How well do first-principles methods describe KPb2Cl5 (P21/c)?

Shear modulus: calculated: DFT (LDA) 13.6 GPa; RPBE 4.19 GPa; revPBE 4.21 GPa; rVV10 12.2 GPa; BEEF-vdW 8.97 GPa; r²SCAN+rVV10 13.5 GPa; LAK 11.9 GPa; BLYP 4.84 GPa; DFT (r2SCAN) 12 GPa; vdW-DF2 10.6 GPa | expt.: 14.3 GPa (G66, approximate); 11.1 GPa (monoclinic, G55 component); 11 GPa (monoclinic, G44 component)
Volume: calculated: RPBE 36.85 Å³/atom; DFT (LDA) 25.2 Å³/atom; DFT (r2SCAN) 27.81 Å³/atom; B3LYP 33.36 Å³/atom; BLYP 35.23 Å³/atom; r²SCAN+rVV10 26.89 Å³/atom; vdW-DF2 29.84 Å³/atom; BEEF-vdW 30.34 Å³/atom; rVV10 27.62 Å³/atom; revPBE 36.29 Å³/atom; LAK 28.47 Å³/atom | expt.: 27.44 Å³/atom (diffraction)